DFT results

PBEsol run on HfSiC₂ (Cm), niobium substitutional on hafnium (site 1 of 2), 1 in every 8, with -1.5% equibiaxial strain parallel to (112̄0) in the ordered crystal's frame (remark: doubtful: it includes the strain energy of another functional's geometry) finished: substitutional energy = 0.8 eV
PBEsol run on PtPdTe₂Se₂ (P3m1), neutral tellurium vacancy (site 4 of 4), vs. pure elements, 36 atoms/cell finished: E_form = 1.2 eV
PBE+D3(BJ) run on W₂SSe₃ (P3̄m1) finished: a-axis lattice constant = 3.245 Å, length of lattice vector c = 25.23 Å
PBEsol run on In₅P₂AsSb₂ (Cm), neutral antimony vacancy (site 1 of 2), vs. pure elements, 30 atoms/cell (remark: doubtful) finished: E_form = 1.5 eV
PBE run on hexagonal CdS, (112̄0) facet, thickness t = 6.3 Å finished: γ_surf = 0.3 J/m^2
HSE06@PBE run on MgCdSSe (P3m1), (112̄0) facet, thickness t = 4.2 Å finished: computed band-gap energy = 3.6 eV
WC run on WTiO4 (Pmma), (100) surface, 5.9 Å film finished: γ_surf = 1.1 J/m^2
PBEsol run on LaGe₂TaO₈ (I4̄m2) (remark: doubtful) finished: orientationally averaged effective hole mass (harmonic average) = 0.833 m_0
PBEsol run on LiAuSn, (101̄0)-oriented film, thickness ≈ 8 Å, Sb substituted for the outermost Sn (remark: doubtful) finished: E_vac − EF = 4.3 eV
SevenNet-l3i5 (machine-learned potential) run on HfVS₄ (P2/m), 2D sheet, 1L nanosheet (remark: doubtful: it includes the strain energy of another functional's geometry) finished: formation enthalpy = -1.2 eV atom⁻¹
r2SCAN+rVV10 run on GeSi2N4 (Pm), S substituting for N (site 5 of 8), 12.5% S finished: computed largest spacing between adjacent energy levels near the Fermi level = 2.614 eV, computed occupied-unoccupied gap = 0.000 eV
HSE06@PBE run on LiPN₂ (I4̄2d), (110) facet, thickness t = 8.1 Å finished: computed direct band gap = 4.388 eV
rSCAN run on WAl₁₂ (Im3̄), indium substitutional on aluminum, 1/24 substitution finished: near-Fermi-level density of states (DOS, window half-width ≈ 0.4 eV) = 0.309 states/eV per atom
PBEsol run on Ti₂GaAl (Pmmm) finished: near-Fermi-level density of states (DOS, window half-width ≈ 0.2 eV) = 0.816 states/eV per atom, G_VRH = 72.54 GPa, VRH Young's modulus = 182.5 GPa
rev-vdW-DF2 run on hexagonal GaS, phosphorus substitutional on sulfur, 1/16 substitution finished: substitutional energy = 1.9 eV
PBE run on LaNiBP (P4/nmm), (100) facet, thickness t = 6.0 Å (remark: doubtful: it includes the strain energy of another functional's geometry) finished: γ_surf = 1.3 J/m^2
r2SCAN run on GaAl3Sb3As (Pm) finished: bulk modulus B = 59 GPa
PBE run on HfSnO4 (I41/amd), (101) surface, 9.7 Å film finished: electron affinity (EA) = 4.4 eV
HSE06 run on PdP₂ (C2/c) finished: computed band-gap energy = 0.9 eV [experimental value: band gap = 0.65 eV]
r2SCAN+D3(BJ) run on CuI-V, 2D sheet, 2-layer stack finished: computed band-gap energy = 2.4 eV [experimental value: bulk CuI (zincblende, F-43m): band gap = 3.12 eV (4 K, exciton absorption series)]
r2SCAN run on Hf4C3N (Pm-3m) finished: near-Fermi-level density of states (DOS, window half-width ≈ 0.4 eV) = 0.176 states/eV per atom
PBEsol run on NaPb (P4/mmm), (110) facet, thickness t = 7.1 Å finished: computed band-gap energy = 0.0 eV
PET-OMAD-S (machine-learned potential) run on TiRu₂Al (P4/mmm), (110) facet, thickness t = 8.5 Å finished: γ_surf = 2.6 J/m^2
PBEsol run on AlB₅As₆ (Pm), neutral arsenic vacancy (site 4 of 6), 24-atom supercell (remark: doubtful: the moment doesn't fit the electron count, so bands are partly filled on this k-mesh) finished: total spin moment ms of the cell = 0.554 μ_B, largest local spin magnetic moment μ_spin = 0.056 μ_B
AM05 run on Hf3ZrO8 (P1) finished: electron effective mass m* = 1.89 m_0
PET-MAD-S 1.6 (machine-learned potential) run on rock-salt LiBr finished: average volume per atom = 20 Å^3/atom [experimental value: volume = 20.81 Å³/atom (diffraction)]
r2SCAN+rVV10 run on AgP2BiSe6 (R-3), sheet, 2 layers finished: E_vac − E_VBM = 5.7 eV
PBEsol run on Sn₂Pt₂S₇Se (P3m1), neutral native tin interstitial, vs. pure elements, 36 atoms/cell (remark: doubtful: it includes the strain energy of another functional's geometry) finished: E_form = 1.1 eV
PET-MAD-S 1.6 (machine-learned potential) run on HfTaC₂ (P4/mmm), neutral hafnium-on-tantalum antisite defect, vs. pure elements, 32 atoms/cell finished: E_form = -1.0 eV
LDA run on α-cristobalite-like CO₂, (100) facet, thickness t = 8.2 Å finished: electron affinity (EA) = 4.3 eV
PBE run on KCo2In9 (P6/mmm), neutral Co vacancy, 24-atom cell finished: mean outward displacement of first-shell atoms from the defect site = -0.004 Å, maximum atomic displacement in the host lattice = 0.125 Å
rSCAN run on CdCl₂ (Pnnm), (001) facet, thickness t = 5.8 Å (remark: doubtful: it includes the strain energy of another functional's geometry) finished: γ_surf = 0.4 J/m^2